First-principles data

TiSrO3 in Amm2 (lattice fixed to that of BaTiO3) was studied in HSE06, where its conduction-band effective mass equals 0.80 m_0. Measurements on TiSrO3 (Pm-3m) find an electron mass of 1.5 mₑ (a cyclotron mass, at a low temperature, by quantum oscillations, on electron-doped single crystals).

Zn2HgMg3S6 in P1 (ordering with P1 symmetry, 50% of pairs unlike) was studied in r2SCAN, where its conduction-band effective mass equals 0.25 m_0.

Sn2LaKO6 in I-42m ((001) biaxial strain, ε_∥ = +2%, ε_⊥ = 0) was studied in PBEsol, where its conduction-band effective mass equals 0.31 m_0.

Within r2SCAN, AlBaBO3F2 in P63/m (under 4 GPa pressure) is found to have a conduction-band effective mass of 0.46 m_0.

Within rMGGAC, PtPdSe2O6 in P-1 is found to have a conduction-band effective mass of 1.55 m_0.

Within LDA, As2O3 in R3m (-3% uniaxial strain along [1-100], other dimensions held) (remark: doubtful: it relaxed to a cell whose proportions differ from the given one's by over 8%) is found to have a conduction-band effective mass of 0.85 m_0.

Within r²SCAN+D3(BJ), GaSF in P3m1 (under 0.5 GPa pressure) is found to have a conduction-band effective mass of 0.28 m_0.

Within TM, LuLiS2 in R-3m ((0001) biaxial strain, ε = -3%) is found to have a conduction-band effective mass of 0.39 m_0.